Calculated properties

When ScInN2 (space group #123) is calculated with rSCAN (remark: doubtful: it includes the strain energy of another functional's geometry), the ΔHf is -1.02 eV per atom. When the (010) face of MgZnO2 (space group #8) (6.5-Å-thick slab) is calculated with LDA, the γ_surf is 1.62 J/m². We ran PET-MAD-S 1.6 (machine-learned potential) on orthorhombic barium chloride (space group #62) and found that its volume per atom is 29.6 Å³ per atom. As measured, it has a volume of 29.24 Å³/atom (diffraction). We ran LDA on Sb substituting for Te in a sheet of MoTe2 (12.5% Sb) (remark: doubtful) and found that its E_vac − EF is 5.02 eV. When TaNiSi (space group #216) is calculated with PBEsol, the volume per atom is 14.7 Å³ per atom. We ran PBEsol on Ga2AlAs3 (space group #156) and found that its calculated largest gap near EF is 0.702 eV and its calculated HOMO-LUMO energy gap ΔEHL is 0.702 eV. We ran r²SCAN on substitutional niobium on the titanium site in titanium dioxide (space group #87) (1 of 12 replaced) and found that its calculated largest gap near EF is 2.058 eV and its calculated HOMO-LUMO energy gap ΔEHL is 0.000 eV. When undoped TiO2 (phase not stated) is measured, the band gap is 3.01 eV. We ran MACE-MPA-0+D3(BJ) (machine-learned potential) on BiSbSe2Te (space group #12) and found that its volume per atom is 29.1 Å³ per atom. We ran PBE0@PBE on a neutral vacancy on the aluminum sublattice in wurtzite aluminum nitride (space group #186) (36-site supercell) and found that its calculated largest gap near EF is 2.975 eV, its calculated HOMO-LUMO energy gap ΔEHL is 1.393 eV and its maximum spin magnetic moment on a single atom is 0.221 μB. When undoped AlN (P63mc) is measured, the band gap is 6.28 eV. We ran LDA on HfTa3Se7O (space group #25) (remark: doubtful: it includes the strain energy of another functional's geometry) and found that its ΔHf is -0.97 eV per atom. When B1 sodium fluoride is calculated with PBEsol, the cell parameter a is 4.628 angstrom, the calculated density is 2.813 g cm⁻³, the average nearest-neighbour interatomic distance is 2.314 angstrom and the mean bond length at the Na site for 6-fold coordination is 2.314 angstrom. When it is measured, a = 4.61 Å (rocksalt) and the density is 2.78 g/cm³ (villiaumite). When a neutral Nb vacancy in Nb (space group Im-3m) (32-atom cell) is calculated with PBEsol, the average outward displacement of the defect's nearest neighbors is -0.139 angstrom and the largest displacement of a host atom is 0.139 angstrom. When chalcostibite CuSbS2 (space group Pnma) is calculated with r²SCAN, the calculated E_gap is 0.96 eV. In experiments on CuSbS2 (Pnma), the optical gap is 1.5 eV (surface oxidised to antimony oxide, optical measurements). When a neutral native nitrogen interstitial in boron nitride (space group #187) (36-site supercell) is calculated with rev-vdW-DF2, the net spin magnetization integrated over the cell is 0.998 μB and the maximum spin magnetic moment on a single atom is 0.143 μB. When a neutral native selenium interstitial in W5S6Se4 (space group #8) (30-site supercell) is calculated with PBE+D3(BJ), the largest displacement of a host atom is 0.456 angstrom. When the (010) face of TiPtNiAl3 (space group #38) (3.9-Å-thick slab) is calculated with PBEsol, the E_vac − EF is 4.29 eV.